DFT results

1. Sc3Sb2Te (space group P63/mmc, #194), chlorine atom occupying a tellurium lattice site (Cl(Te)), 1/6 substitution: HSE06 density of electronic states g(E) within roughly 0.4 eV on either side of the Fermi level 0.358 states/eV per atom
2. VRh3 (space group Pm-3m, #221), (311) facet, film thickness 4.5 Å: HSE12s electron work function 4.84 eV
3. Ir2CoNi, slab model of the (100) surface, ca. 7 Å thick, outermost cobalt exchanged for ruthenium: HSE06 (remark: doubtful) electron work function 4.93 eV
4. K3GeSe3 (space group C2/m, #12): r2SCAN computed width of the largest electronic gap close to E_F 2.320 eV, computed energy gap between occupied and unoccupied states 2.320 eV
5. Ba2GaBi5 (space group I4mm), In substituting for Ga, 1 in 4: SG4 ΔE_sub -0.23 eV
6. TiRh3 (space group Pm-3m, #221), zinc atom occupying a rhodium lattice site (Zn(Rh)), 1/24 substitution: PBEsol density of electronic states g(E) within roughly 0.4 eV on either side of the Fermi level 0.856 states/eV per atom
7. MgSbSe2Br, slab model of the (110) surface, thickness t ≈ 11 Å (ordered-cell indices), Cl substitution at the outermost Br sites: HISS+SOC VBM depth below vacuum 6.42 eV
8. SrIrCoSi2 (space group I-4m2), (100) surface, 4.0 Å film: optB88-vdW computed VBM–CBM gap 0.00 eV
9. Sr2OTe (space group Cmcm, #63): r2SCAN E_form -2.44 eV per atom
10. Hf2Rh6C (space group Fm-3m), (111) surface, 18.3 Å film: PET-OMAD-S (machine-learned potential) surface formation energy 2.17 J m⁻²
11. CdCoOS, (100) film, about 11 Å thick (on the ordered crystal's own axes), with Pb for the outermost Cd: PBEsol (remark: doubtful: the cells may differ in a second way, such as a distortion that only some of them made, so their differences needn't come from the stated change) electron work function 4.48 eV
12. Al6As5N (space group P31m, #157): HSE06 (remark: doubtful: it includes the strain energy of another functional's geometry) E_form -0.66 eV per atom
13. Y4C2Te (space group P21/m, #11), phosphorus atom occupying a tellurium lattice site (P(Te)), 1/4 substitution: HSE06 density of electronic states g(E) within roughly 0.4 eV on either side of the Fermi level 0.394 states/eV per atom
14. Nb4CuGaC2 (space group P-6m2), (11-20) surface, 7.8 Å film: PBEsol mean nearest-neighbour distance 2.248 Å, z_max − z_min of the slab's atomic positions 6.249 Å, closest atom–atom distance 2.075 Å
15. InGa4Al (space group C2/m): PET-OMAD-S (machine-learned potential) E_form 0.06 eV per atom
16. Fe13Co2Ir (space group P4/mmm, #123): r2SCAN average volume per atom 11.8 A^3/atom
17. Hf2TiCrN4 (space group I-4m2, #119), (100) facet, film thickness 10.9 Å: r2SCAN (remark: doubtful) density of electronic states g(E) within roughly 0.2 eV on either side of the Fermi level 0.284 states/eV per atom, electron spin polarization in an energy window around E_F -2.91 %, maximum local spin moment 3.087 μB
18. InSn3Bi (space group P21/m, #11), (010) facet, film thickness 6.0 Å: HISS+SOC (remark: doubtful: it includes the strain energy of another functional's geometry) surface formation energy 0.34 J m⁻²
19. Sc2ZrAl6 (space group P6/mmm), (10-10) surface, 6.6 Å film: HSE06 electron work function 4.25 eV
20. LaCu2, slab model of the (110) surface, ca. 13 Å thick, outermost copper exchanged for gold: PBEsol density of electronic states g(E) within roughly 0.2 eV on either side of the Fermi level 0.686 states/eV per atom
21. Cu3AlS4 (space group I-42m), neutral Cu vacancy (site 2 of 2), 40-atom cell: PBEsol density of electronic states g(E) within roughly 0.4 eV on either side of the Fermi level 0.632 states/eV per atom
22. NaCl-type DySe: SevenNet-0 (machine-learned potential) average volume per atom 23.9 A^3/atom
23. ScNbO4 (space group C2/m), Cd substituting for Sc, 1 in 6: HSE06 computed width of the largest electronic gap close to E_F 3.501 eV, computed energy gap between occupied and unoccupied states 1.368 eV, M_tot per cell 1 μB, maximum local spin moment 0.722 μB; vs lab value: undoped ScNbO4 (monoclinic wolframite-type, P2/c): band gap = 4.8 eV (powder, UV-vis diffuse reflectance)
24. BaSr3S4 (space group P4/mmm), (110) surface, 15.2 Å film: r2SCAN electron affinity χ 1.82 eV